First-principles data

In experiments on ZrO2 (Fm-3m) at ambient pressure, the volume is 11.34 Å³/atom (diffraction). We ran PBE on cubic zirconium oxide (space group Fm-3m) (6 GPa) and found that its atomic volume is 10.9 Å3/atom.

We ran PBE+U on MgFeF<sub>4</sub> (space group Cmmm) (uniaxial strain ∥ [001]: -2.25%) and found that its largest on-site spin moment is 3.814 Bohr magnetons, its strain energy per atom is 2.386 meV per atom and its uniaxial stress (tension positive) is -2.592 GPa.

We ran PBE on B2 LaHg and found that its formation enthalpy is -0.50 eV/atom.

We ran r2SCAN on GeSi<sub>7</sub>C<sub>8</sub> (space group Cm) (using the SnSi<sub>7</sub>C<sub>8</sub> cell parameters) and found that its hole conductivity effective mass (directional harmonic mean) is 0.657 mₑ.